Calculated properties

According to rVV10, PtPdSe4 in P21/c (+3% biaxial strain in the (001) plane) has a lowest optical phonon at the zone centre (negative if imaginary) of 26.01 cm⁻¹.
At the PET-OMat-S (machine-learned potential) level, TlCu$_2$InCl$_6$ in #148 shows a lowest optical phonon at the zone centre (negative if imaginary) of 28.24 cm⁻¹.
According to DFT (LDA), ordered Mg$_{0.75}$Hg$_{0.25}$S in #215 (at 3 GPa) has a calculated band gap of 1.91 eV.
As measured, ZnS (F-43m) has a thermal conductivity of 27 W/(m K) (300 K). As measured, ZnS (wurtzite, P63mc) has a thermal conductivity of 27 W/(m K) (in the basal plane). As measured, ZnS (zincblende, F-43m) has a thermal conductivity of 26.4 W/(m K) (273 K, mineral). According to DFT (r2SCAN), 15R-zinc(II) sulfide in #160 (remark: doubtful: a label or description may not fit the structure that was computed) has a mean lattice thermal conductivity at 300 K of 33.23 W/(m K), a lattice thermal conductivity across the c axis at 300 K of 33.87 W/(m K), a lattice thermal conductivity along the c axis at 300 K of 31.95 W/(m K) and a mean lattice thermal conductivity at 300 K with a single isotope of each element of 36.71 W/(m K).
According to DFT (PBEsol), ScCu$_5$ in #216 has a formation energy of -0.17 eV/atom.
According to PET-OMat-S (machine-learned potential), ordered Ta$_{0.75}$Nb$_{0.25}$Rh in #139 has a lowest optical phonon at the zone centre (negative if imaginary) of 61.91 cm⁻¹.
At the PBE0 level, Pb$_4$SSe$_2$Te in #160 shows a calculated smallest direct gap of 1.462 eV.
According to DFT (PBEsol), MgLu$_2$HfO$_6$ in #146 (remark: without LO-TO splitting) has a highest zone-center phonon of 660 cm-1.
At the BEEF-vdW level, GeO in Pca21 shows a volume of 19.6 Å³/atom.
According to HISS, Sc$_2$PBi in #194 (+0.5% biaxial strain in the (11-20) plane) has a calculated band gap of 0.00 eV.
At the optB86b-vdW level, AlNi in #166 shows a density of states within about 0.2 eV of the Fermi level of 0.397 states/eV per atom and a mean Fermi velocity of 6.402 10⁵ m/s.
In the lab, SiO2 (amorphous) shows an electronic permittivity of 2.1 and a refractive index of 1.46 (glass). In the lab, SiO2 (quartz, P3121) shows a size of the birefringence of 0.009 (amethyst quartz). According to N12, silicon(IV) oxide (SiO$_2$) in #182 has a mean electronic relative permittivity of 2.022, a long-wavelength refractive index (mean over directions) of 1.422 and a birefringence (extraordinary less ordinary index) of 0.003.
At the AM05 level, HfGeSe$_4$ in #88 shows a density of states within about 0.4 eV of the Fermi level of 0.286 states/eV per atom.
At the HISS+SOC level, Sc$_3$Co$_6$In$_2$Ga in #12 shows a density of states within about 0.4 eV of the Fermi level of 0.178 states/eV per atom.
According to DFT (PBEsol), Ti$_2$Ir in #139 has a density of states within about 0.2 eV of the Fermi level of 0.426 states/eV per atom, a mean Fermi velocity of 4.514 10⁵ m/s, a shear modulus (Hill average) of 105.0 GPa, a Young's modulus (Hill average) of 267.6 GPa, an elastic constant C11 of 327.6 GPa and an elastic constant C12 of 133.8 GPa.
At the hybrid DFT (HSE06) level, RuPt$_2$ in #12 shows a calculated band gap of 0.00 eV.
At the LAK level, Pb$_2$FeWO$_6$ in #225 (on the lattice of Ba2FeWO6) shows a magnetic moment of 0.40 μB/atom.
According to DFT (r2SCAN), half-Heusler TiIrSb in F-43m (+1.2% uniaxial strain along [110]) has a volume of 19.4 Å³/atom.
According to DFT (r2SCAN), NaLuPoTe in #160 (1 + 1 superlattice) has a volume of 31.8 Å³/atom.
According to vdW-DF2, LuFeNO in #123 has a density of states within about 0.2 eV of the Fermi level of 0.737 states/eV per atom, a mean Fermi velocity of 2.123 10⁵ m/s, a spin polarisation near the Fermi level of -78.09 % and a largest spin moment on one atom of 3.470 μB.
When unstrained MgSe (zincblende, F-43m) is measured, the band gap is 4.0 eV. At the M06 level, magnesium selenide (MgSe) in #136 (+1.6% biaxial strain in the (100) plane) shows a calculated band gap of 4.33 eV.
According to DFT (PBEsol), Mg$_3$Co$_2$Cu in #65 has a formation energy of 0.16 eV/atom.
According to PET-MAD-S 1.6 (machine-learned potential), Hf$_3$Ti$_2$In in #65 (at 6 GPa) (remark: without LO-TO splitting) has a highest zone-center phonon of 225 cm-1.
At the r²SCAN+D3(BJ) level, C$_3$BrN in #11 (at 1 GPa) (remark: without LO-TO splitting) shows a highest zone-center phonon of 2312 cm-1.